Simulation summary

When BaPrFe$_{2}$O$_{6}$ [No. 139] is calculated with r2SCAN, the volumetric mass density is 6.74 g/cm3, the energy relative to competing phases is 45 meV per atom and the electronic density of states at the Fermi level N(E$_{F}$) is 0.09 per eV per atom.
When ScC$_{2}$O$_{4}$Br$_{3}$ [No. 12] is calculated with r2SCAN+rVV10, the volumetric mass density is 2.90 g/cm3, the energy relative to competing phases is 74 meV per atom and the cohesive energy (E$_{coh}$) is 5.09 eV/atom.
When HfSnSeS$_{2}$ [No. 62] is calculated with r2SCAN+rVV10, the formation energy is -1.25 eV/atom.
We ran HSE06 on Tl$_{2}$AgSbS$_{4}$ [No. 15] and found that its calculated E$_{g}$ (direct) is 2.47 eV.
We ran HSEsol on NaAs [P21/c] and found that its volume per atom is 23.0 Å³ per atom.
We ran a learned potential, on a structure that the potential relaxed and DFT didn't on NiFeAsO$_{5}$ [No. 115] and found that its MLIP-relaxed volume (no DFT relaxation) is 11.73 Å³ per atom, its energy of formation ΔE$_{f}$ from a machine-learned interatomic potential at the geometry optimized with that potential rather than DFT is -1.484 eV/atom and its energy relative to competing phases from a machine-learning potential, on a geometry optimized with the potential but not with DFT is 72 meV per atom.
When Mn$_{2}$VO$_{6}$ [No. 136] (transition: Curie) is calculated with r2SCAN+U fit to orders, mean field, the Curie temperature T$_{C}$ in the mean-field approximation (energy-mapping method) is 278 K.
We ran r2SCAN+rVV10 on ScTeCl [Pmmn] and found that its formation energy is -1.87 eV/atom.
When MgXeF$_{4}$ [No. 123] is calculated with PBE, the net magnetization is 0.00 μB per atom.
We ran PBE on Fe3AuN [Pm-3m] and found that its volume per atom is 11.7 Å³ per atom.
We ran r2SCAN on B19 VPt [Pmma] and found that its volumetric mass density is 14.25 g/cm3, its energy relative to competing phases is -113 meV per atom, its cohesive energy (E$_{coh}$) is 5.85 eV/atom and its electronic density of states at the Fermi level N(E$_{F}$) is 0.48 per eV per atom.
When V$_{2}$Te$_{2}$O$_{7}$F$_{2}$ [No. 2] is calculated with PBEsol, the t$_{max}$ (frontier d bands) is 0.154 eV, the spread in frontier d-orbital energies ε$_{d}$ is 0.00 eV, the W (frontier d band) is 0.56 eV and the dimensionality of the strong-hopping network is 0.00.
We ran PBE on Rb$_{2}$CaXeO$_{6}$ [No. 225] and found that its volume per atom is 15.5 Å³ per atom.
When LiBeP [No. 129] is calculated with HSE06, the calculated E$_{g}$ (direct) is 2.23 eV.
When Ta2N [P-3m1] is calculated with r2SCAN, the volumetric mass density is 15.59 g/cm3, the cohesive energy (E$_{coh}$) is 7.81 eV/atom and the electronic density of states at the Fermi level N(E$_{F}$) is 0.375 per eV per atom. In the lab, Ta2N (P63/mmc) shows a cohesive energy of 7.98 eV per atom (atomization enthalpy at 298 K, thermochemical cycle). In the lab, Ta2N (hexagonal L'3, P63/mmc) shows a density of 15.86 g/cm³ (X-ray density).
We ran HSE06 on HgO [No. 57] and found that its calculated band-gap energy is 2.74 eV. Experimentally, HgO (Pnma) has a band gap of 1.9 eV (powder).
We ran r2SCAN+rVV10 on CsNb$_{3}$S$_{6}$ [No. 189] and found that its net magnetization is 0.07 μB per atom.
We ran r2SCAN on K$_{2}$LiNbO$_{4}$ [No. 82] and found that its calculated band-gap energy is 5.13 eV.
We ran r2SCAN+rVV10 on AgCrOF$_{2}$ [No. 140] and found that its volumetric mass density is 6.23 g/cm3, its energy relative to competing phases is 188 meV per atom and its cohesive energy (E$_{coh}$) is 4.30 eV/atom.
We ran r2SCAN on NaCoGeO$_{4}$ [No. 10] and found that its net magnetization is 0.00 μB per atom.
When Lu$_{5}$Os$_{3}$Ir$_{8}$B$_{2}$ [No. 38] is calculated with r2SCAN, the volume per atom is 16.0 Å³ per atom.
When ScPtAl [Pnma] is calculated with r2SCAN, the calculated band-gap energy is 0.00 eV.
When Cs$_{2}$NaLaP$_{2}$ [No. 11] is calculated with HSE06, the calculated band-gap energy is 1.90 eV.
When PdSe5 [P-1] is calculated with r2SCAN+rVV10, the calculated difference between the minimum direct gap and the fundamental band gap of the freestanding monolayer is 0.08 eV, the monolayer ionization potential is 4.82 eV, the vacuum potential step across an isolated monolayer is 0.00 eV, the calculated band gap increase from bulk to freestanding monolayer is 0.31 eV and the net magnetic moment per unit area of a freestanding monolayer is 0 μB per nm².